| formula | symmetry | method | result | measured |
|---|---|---|---|---|
| lithium aluminum selenide | I-42d | HSE06 | calculated smallest direct band-gap energy E<sub>g</sub>,dir 3.93 eV | LiAlSe2 (Pna21): band gap 3.6 eV (powder, optical band gap) |
| monoclinic La<sub>2</sub>C<sub>3</sub>N<sub>6</sub> | C2/m, monoclinic | HSE06 | calculated smallest direct band-gap energy E<sub>g</sub>,dir 3.83 eV | - |
| orthorhombic Ag<sub>2</sub>BaTe<sub>2</sub> | Pnma, orthorhombic | HSE06 | calculated smallest direct band-gap energy E<sub>g</sub>,dir 1.46 eV; calculated E<sub>g</sub> (with SOC) 1.29 eV | - |
| tetragonal Rb<sub>3</sub>TaO<sub>8</sub> | I-42m, tetragonal | HSE06 | calculated smallest direct band-gap energy E<sub>g</sub>,dir 5.62 eV | - |
| K3GaS3 | P21/c | HSE06 | calculated smallest direct band-gap energy E<sub>g</sub>,dir 3.92 eV; calculated E<sub>g</sub> (with SOC) 3.82 eV; D<sub>calc</sub> 2.35 g/cm3; decomposition energy ΔE<sub>d</sub> (compound minus competing phases) 8 meV/atom | - |
| monoclinic Zn<sub>2</sub>HgTe<sub>3</sub> | Cc, monoclinic | HSE06 | calculated smallest direct band-gap energy E<sub>g</sub>,dir 1.44 eV; calculated E<sub>g</sub> (with SOC) 1.14 eV | - |
| orthorhombic Zn<sub>3</sub>Se<sub>2</sub>S | Cmc2<sub>1</sub>, orthorhombic | HSE06+D3 | calculated smallest direct band-gap energy E<sub>g</sub>,dir 2.87 eV; calculated E<sub>g</sub> (with SOC) 2.77 eV; D<sub>calc</sub> 5.05 g/cm3; decomposition energy ΔE<sub>d</sub> (compound minus competing phases) 8 meV/atom | - |
| rhombohedral Sc<sub>2</sub>Li<sub>4</sub>O<sub>5</sub> | R3m, rhombohedral | HSE06 | calculated smallest direct band-gap energy E<sub>g</sub>,dir 5.08 eV | - |